Simulation summary

- GeO2 (Pna21): DFT (r2SCAN) volume 15.4 Å^3/atom [experimental value: GeO2 (P42/mnm): volume = 9.26 Å³/atom (diffraction)]
- VCdO3 (Pnma): hybrid DFT (HSE06) volume 13.5 Å^3/atom [experimental value: volume = 13.39 Å³/atom (diffraction)]
- Pt3Mg (Pm-3m): DFT (PBEsol) volume 15.0 Å^3/atom [experimental value: Pt3Mg (P4/mmm): volume = 14.00 Å³/atom (diffraction)]
- Cs2OsO2Cl4 (I4/mmm): DFT (PBEsol) volume 28.2 Å^3/atom
- GaAl3In2P4As2 (C2): r2SCAN+SOC volume 22.9 Å^3/atom
- Sr2PtI (P21/m): DFT (PBEsol) volume 31.5 Å^3/atom
- Cd2OSe (I-42d): MACE-MPA-0 (machine-learned potential) volume 22.3 Å^3/atom
- VYSe4 (I41/a): DFT (PBEsol) volume 24.2 Å^3/atom